Relaxed structures from a DFT study of anatase TiO2 (I41/amd) with Zr on 3.12% of the Ti sites (9.1×10²⁰ cm⁻³); periodic array of neutral dopants, at the undoped r2SCAN lattice

They can include metastable forms, forms that only their symmetry keeps from distorting, and reference structures, such as a clean host or a free molecule. Many lattices were held, and may come from another functional.

A doped cell (64 O, 31 Ti and 1 Zr atoms), relaxed in r2SCAN on the undoped crystal's lattice:
96
Lattice="-7.5551 -7.5551 0 7.5551 -7.5551 0 0 -7.5551 9.58" pbc="T T T"
O 3.776 -10.467 0.719
O 3.777 -6.53 0.718
O 0.006 -14.166 0.794
O -3.778 -10.375 0.781
O -0.005 -10.387 0.795
O -3.777 -6.623 0.781
O -0.007 -6.61 0.795
O 0.005 -2.832 0.794
Ti 0 -12.276 1.2
Ti -3.778 -12.237 1.183
Ti -7.517 -8.498 1.216
Ti -3.778 -8.498 1.199
Ti -0.039 -8.498 1.216
Zr 3.778 -8.499 1.201
Ti -3.778 -4.76 1.183
Ti 0 -4.721 1.2
O -1.889 -12.268 1.605
O 1.889 -12.286 1.605
O -5.655 -8.498 1.616
O -1.902 -8.499 1.616
O -1.89 -4.73 1.605
O 1.888 -4.712 1.605
O 1.809 -8.497 1.682
O 5.745 -8.497 1.682
O 0.038 -16.056 3.229
O -3.778 -12.292 3.176
O -0.001 -12.277 3.186
O 3.777 -12.261 3.177
O -3.778 -8.5 3.189
O -0.039 -8.5 3.229
O -0.001 -4.722 3.186
O 3.777 -8.499 3.313
Ti 1.9 -16.054 3.621
Ti -1.891 -12.28 3.591
Ti 1.889 -12.274 3.591
Ti 5.664 -12.274 3.591
Ti -1.901 -8.499 3.621
Ti 1.889 -4.725 3.59
Ti -1.86 -16.054 3.65
Ti 1.86 -8.499 3.651
O -1.871 -14.162 4.012
O 1.9 -14.158 4.004
O -5.655 -10.396 4.005
O -1.901 -10.396 4.004
O 1.871 -10.391 4.011
O 5.683 -10.391 4.012
O -1.901 -6.603 4.004
O 1.871 -6.606 4.012
O -1.856 -16.054 5.613
O 1.901 -16.054 5.593
O -5.67 -12.28 5.585
O -1.885 -12.28 5.585
O 1.884 -12.273 5.584
O 5.671 -12.273 5.585
O -1.901 -8.499 5.592
O 1.856 -8.499 5.613
Ti -1.88 -17.95 5.997
Ti -5.674 -14.157 5.998
Ti -1.88 -14.158 5.998
Ti 1.882 -14.157 5.983
Ti -5.673 -10.395 5.983
Ti -1.881 -10.396 5.982
Ti 1.881 -10.395 5.997
Ti -1.881 -6.602 5.982
O 0.004 -17.949 6.395
O -3.777 -14.179 6.387
O 0.004 -14.159 6.395
O 3.778 -14.134 6.367
O -3.777 -10.419 6.368
O -0.003 -10.394 6.394
O 3.778 -10.375 6.386
O -0.003 -6.605 6.395
O 1.886 -17.96 7.969
O -1.88 -17.931 7.976
O -5.674 -14.174 7.976
O -1.879 -14.176 7.976
O 1.886 -14.148 7.968
O 5.671 -14.148 7.967
O -1.884 -10.405 7.968
O 1.882 -10.377 7.974
Ti 3.777 -14.136 8.33
Ti -3.778 -10.416 8.33
Ti 0.004 -17.941 8.39
Ti -3.778 -14.177 8.358
Ti 0.003 -14.167 8.39
Ti 7.552 -14.167 8.39
Ti -0.004 -10.386 8.389
Ti 3.778 -10.375 8.358
O 3.779 -16.054 8.669
O -3.776 -12.314 8.749
O 3.779 -12.239 8.749
O 0 -19.831 8.795
O -3.777 -16.054 8.787
O 0.016 -16.054 8.802
O 0.001 -12.276 8.795
O -0.013 -8.499 8.802
